Simulation summary

- PbGa$_2$PdCa in I4mm, No. 107: HSE03 lowest zone-center optical phonon frequency (negative if imaginary) 61.22 cm-1
- AuAg3 in I4/mmm, -1% biaxial strain in the (001) plane: MACE-MPA-0 (machine-learned potential) cell volume per atom 17.9 Å³ per atom
- Ti$_2$SrC$_2$ in I4/mmm, No. 139: DFT (PBEsol) lowest zone-center optical phonon frequency (negative if imaginary) 31.66 cm-1
- PtSeSO$_8$ in Cm, No. 8, +0.8% equibiaxial strain in (010): HISS theoretical electronic band gap 4.58 eV
- copper(II) orthovanadate in P-1, No. 2: OFR2 magnetic moment per atom 0.23 μB/atom
- MgCdO2 in R3m, at 8 GPa: PBEsol0 theoretical electronic band gap 2.85 eV
- Sn$_4$Ag$_3$ in R-3m, No. 166: DFT (PBEsol) ρ$_{calc}$ 8.076 g/cm³, mean nearest-neighbour distance 2.796 Å, a-axis length 4.485 Å, unit-cell edge length c 28.27 Å, mean distance d$_{avg}$ of the 8 nearest atoms from the Ag site 2.862 Å
- SnCdSSe in R-3m, No. 166, constrained to the PbSnSSe lattice: PET-MAD-S 1.6 (machine-learned potential) lowest zone-center optical phonon frequency (negative if imaginary) -82.90 cm-1
- VWO5 in P4/n: HSE06+D3(BJ) c$_{44}$ 28.06 GPa, max. Γ phonon freq. (computed cell) 1064 cm-1, largest local spin magnetic moment μ$_{spin}$ 0.757 μ_B, Poisson's ratio (Voigt–Reuss–Hill average) 0.091
- Mg2ZnSSeTe in C2, monoclinic: optB88-vdW (remark: doubtful: it includes the strain energy of another functional's geometry) E$_{form}$ -1.09 eV/atom
- HgCu$_2$SiSSe$_3$ in Cm, No. 8: PET-OMAD-S (machine-learned potential) (remark: without LO-TO splitting) highest optical phonon frequency at Γ 455 cm-1
- Al$_3$InAsSb$_3$ in Cm, No. 8: PET-OMat-S (machine-learned potential) Voigt–Reuss–Hill shear modulus 26.07 GPa, polycrystalline Young's modulus (Hill) 66.43 GPa, Poisson's ratio (Voigt–Reuss–Hill average) 0.274, H$_V$ (empirical estimate) 3.937 GPa, longitudinal wave speed c$_L$ in a polycrystal 4.349 km s⁻¹, polycrystalline transverse sound velocity 2.426 km s⁻¹
- monoclinic copper germanium sulfide in Cc, No. 9: optB88-vdW E$_{form}$ -0.46 eV/atom; vs experimental value: formation enthalpy = -213.7 kJ/mol (298 K, EMF with Cu4RbCl3I2 solid electrolyte)
- SnIn$_2$S in I-42d, No. 122: r2SCAN meta-GGA Voigt–Reuss–Hill shear modulus 17.77 GPa, polycrystalline Young's modulus (Hill) 46.95 GPa, c$_{11}$ 55.51 GPa, c$_{12}$ 38.37 GPa, c$_{13}$ 35.58 GPa, c$_{33}$ 62.61 GPa
- Cs2La2ZnCdTe6 in Amm2: r2SCAN meta-GGA average nearest-neighbor distance around Zn (CN = 4) 2.735 Å
- LuLaNSeF in C2/m, No. 12: HSE12 (remark: doubtful: it includes the strain energy of another functional's geometry) mixing enthalpy with respect to C2/m La$_2$NSeF and C2/m Lu$_2$NSeF 59.08 meV atom⁻¹